First-principles data

calomel (HgCl)
functional: r2SCAN, corrected for spin-orbit coupling
enthalpy of formation: -0.70 eV/atom
experimental value: formation enthalpy = -265.22 kJ/mol for Hg2Cl2 (298 K)

YBCO (Ba2YCu3O7)
functional: revTPSS
remark: the same as without the splitting, since it is a metal in revTPSS
highest Γ phonon frequency (with NAC): 580 cm-1

zinc-blende BeSe (F-43m)
functional: B3LYP
lattice parameter a: 5.203 Å
experimental value: a = 5.13 Å (sphalerite)

Ba6Al4(B6O13)(B6O14)(BO3)2 (P-1)
functional: r2SCAN+D4
enthalpy of formation: -2.98 eV/atom

PrAs (Fm-3m), on the r2SCAN+rVV10 structure
functional: HISS
remark: 4f levels left out
computed band-gap energy: 0.00 eV

half-Heusler ErPdBi
functional: rVV10
elastic stiffness constant C33: 121 GPa
elastic stiffness constant C44: 36.6 GPa
elastic stiffness constant C66: 36.6 GPa

alunite (KAl3(SO4)2(OH)6)
functional: MS2
enthalpy of formation: -1.89 eV/atom
experimental value: formation enthalpy = -5169.7 kJ/mol (298.15 K)

Cs2CdGe3S8 (P212121, no. 19)
functional: LDA
computed smallest valence-to-conduction band separation at the same k-point: 2.10 eV
experimental value: band gap = 3.38 eV (orthorhombic)

VCl3 (R-3, no. 148)
functional: optB88-vdW
magnetic moment: 0.50 Bohr magnetons per atom

russellite Bi2WO6
functional: AM05
average volume per atom: 14.0 Å³/atom
experimental value: volume = 13.53 Å³/atom (296 K, diffraction)

half-Heusler HoNiSb
functional: BEEF-vdW
average volume per atom: 21.5 Å³/atom
experimental value: volume = 20.46 Å³/atom (diffraction)

CsNO3 (P31)
functional: PBE+D3
enthalpy of formation: -1.09 eV/atom
experimental value: formation enthalpy = -495 kJ/mol, or -1.03 eV/atom (hexagonal)

KAsSe2 (Cc, no. 9)
functional: r²SCAN
enthalpy of formation: -0.73 eV/atom

Sr2CaWO6 (P21/c, no. 14)
functional: HSE
enthalpy of formation: -2.84 eV/atom

monazite LaPO4, structure from r2SCAN relaxation
functional: B3LYP
computed smallest valence-to-conduction band separation at the same k-point: 7.77 eV
experimental value: band gap = 8.7 eV

NiSO4 (Cmcm, no. 63)
functional: HSEsol
site-resolved spin magnetic moment of Ni: 1.73 Bohr magnetons
experimental value: ordered moment = 2.1 μB (CrVO4 type, for Ni, neutron diffraction)